[r2SCAN+rVV10] InMgLaTe3 [Cmcm, #63] (remark: has imaginary modes; without LO-TO splitting): highest-frequency Γ mode without LO–TO splitting = 278 cm⁻¹
[r2SCAN+rVV10] ZrHfBa2S6 [Fm-3m, #225] (remark: has imaginary modes; without LO-TO splitting): highest-frequency Γ mode without LO–TO splitting = 471 cm⁻¹
[r2SCAN+U] FeMgTeO6 [P312, #149] (remark: without LO-TO splitting): highest-frequency Γ mode without LO–TO splitting = 694 cm⁻¹
[r2SCAN+rVV10] Y2Se3 [Fddd] (remark: without LO-TO splitting): highest-frequency Γ mode without LO–TO splitting = 232 cm⁻¹
[r²SCAN] InSbP4O14 [Pna2_1, #33] (remark: without LO-TO splitting): highest-frequency Γ mode without LO–TO splitting = 1300 cm⁻¹
[r²SCAN] Sr5Mo2N7 [P-1] (remark: without LO-TO splitting): highest-frequency Γ mode without LO–TO splitting = 869 cm⁻¹
[r²SCAN] fluorapatite (Ca5P3O12F) (remark: without LO-TO splitting): highest-frequency Γ mode without LO–TO splitting = 1134 cm⁻¹
[r²SCAN] CaSbF5 [Cc, #9] (remark: without LO-TO splitting): highest-frequency Γ mode without LO–TO splitting = 540 cm⁻¹
[r²SCAN] clinopyroxene CaZnGe2O6 [C2/c] (remark: without LO-TO splitting): highest-frequency Γ mode without LO–TO splitting = 840 cm⁻¹; vs experimental value: highest zone-centre phonon 850.6 cm⁻¹ (polycrystal, 298 K, Raman spectroscopy)
[r2SCAN+rVV10] ordered Mg0.75Hg0.25Te [P-43m, #215] (remark: without LO-TO splitting): highest-frequency Γ mode without LO–TO splitting = 270 cm⁻¹
[r2SCAN+rVV10] Cd2CaSb2 [P-3m1, #164] (remark: without LO-TO splitting): highest-frequency Γ mode without LO–TO splitting = 171 cm⁻¹
[r²SCAN] TiLa3As5 [P6_3/mcm, #193] (remark: has imaginary modes; without LO-TO splitting): highest-frequency Γ mode without LO–TO splitting = 292 cm⁻¹
[r2SCAN+U] ScFe2BiO6 [R3, #146] (remark: without LO-TO splitting): highest-frequency Γ mode without LO–TO splitting = 649 cm⁻¹
[r2SCAN+rVV10] InSn2Se4 [I-42d] (remark: without LO-TO splitting): highest-frequency Γ mode without LO–TO splitting = 205 cm⁻¹
[r²SCAN] Ni2Zr4N [Fd-3m, #227] (remark: without LO-TO splitting): highest-frequency Γ mode without LO–TO splitting = 522 cm⁻¹
[r²SCAN] AgRu3O12 [R3c] (remark: has imaginary modes; without LO-TO splitting): highest-frequency Γ mode without LO–TO splitting = 971 cm⁻¹
[r²SCAN] Ba(AsF6)2 [Pm-3m] (remark: has imaginary modes; without LO-TO splitting): highest-frequency Γ mode without LO–TO splitting = 773 cm⁻¹
[r2SCAN+rVV10] Sr5As2OSe [Cmc21] (remark: without LO-TO splitting): highest-frequency Γ mode without LO–TO splitting = 404 cm⁻¹
[r²SCAN] Ba3Bi2TeO9 [P-3c1] (remark: without LO-TO splitting): highest-frequency Γ mode without LO–TO splitting = 664 cm⁻¹
[r²SCAN] AgGeF5 [C2/c] (remark: has imaginary modes; without LO-TO splitting): highest-frequency Γ mode without LO–TO splitting = 672 cm⁻¹
[r²SCAN] Ru2Sr4O9 [P321, #150] (remark: without LO-TO splitting): highest-frequency Γ mode without LO–TO splitting = 763 cm⁻¹
[r²SCAN] CaCuF6 [P-1] (remark: without LO-TO splitting): highest-frequency Γ mode without LO–TO splitting = 674 cm⁻¹
[r²SCAN] InAgF4 [P2_1/c, #14] (remark: without LO-TO splitting): highest-frequency Γ mode without LO–TO splitting = 533 cm⁻¹
[r²SCAN] Ga6Ba4O12S [I-43m, #217] (remark: without LO-TO splitting): highest-frequency Γ mode without LO–TO splitting = 826 cm⁻¹
[r²SCAN] Bi2P4O13 [C2/c, #15] (remark: without LO-TO splitting): highest-frequency Γ mode without LO–TO splitting = 1262 cm⁻¹
[r2SCAN+U] IrPtNiO6 [P-31c, #163] (remark: without LO-TO splitting): highest-frequency Γ mode without LO–TO splitting = 660 cm⁻¹
[r2SCAN+U] TaMnSr4O8 [Cmmm, #65] (remark: has imaginary modes; without LO-TO splitting): highest-frequency Γ mode without LO–TO splitting = 840 cm⁻¹
[r2SCAN+U] CoIn2GeO6 [R3] (remark: without LO-TO splitting): highest-frequency Γ mode without LO–TO splitting = 659 cm⁻¹
[r2SCAN+U] MoSnO4 [Cmmm, #65] (remark: without LO-TO splitting): highest-frequency Γ mode without LO–TO splitting = 774 cm⁻¹; vs experimental value: MoSnO4 (P213): highest zone-centre phonon 911 cm⁻¹ (nanostructure, Raman)
[PBEsol+U] Fe4SrBaO8 [P-31m, #162] (remark: without LO-TO splitting): highest-frequency Γ mode without LO–TO splitting = 796 cm⁻¹
[r2SCAN+rVV10] BiLiO2 [Ibam, #72] (remark: has imaginary modes; without LO-TO splitting): highest-frequency Γ mode without LO–TO splitting = 676 cm⁻¹
[r²SCAN] Sr2BN2I [P2_1/m, #11] (remark: without LO-TO splitting): highest-frequency Γ mode without LO–TO splitting = 1751 cm⁻¹